Simulation summary

cubic strontium nickel tungstate (space group No. 225); HSEsol; total magnetic moment per atom 0.20 μ_B/atom
Ga4O (space group P-43m); DFT-PBE; DOS within ~0.2 eV of EF 0.621 states/eV per atom
germanium dioxide (GeO₂) (space group No. 5); rigid-ion Morse (force field); volume 22.4 A^3/atom; vs expt.: GeO2 (P42/mnm): volume = 9.23 Å³/atom (diffraction)
TaNbTe4, sheet; PW91; E_vac − EF 4.99 eV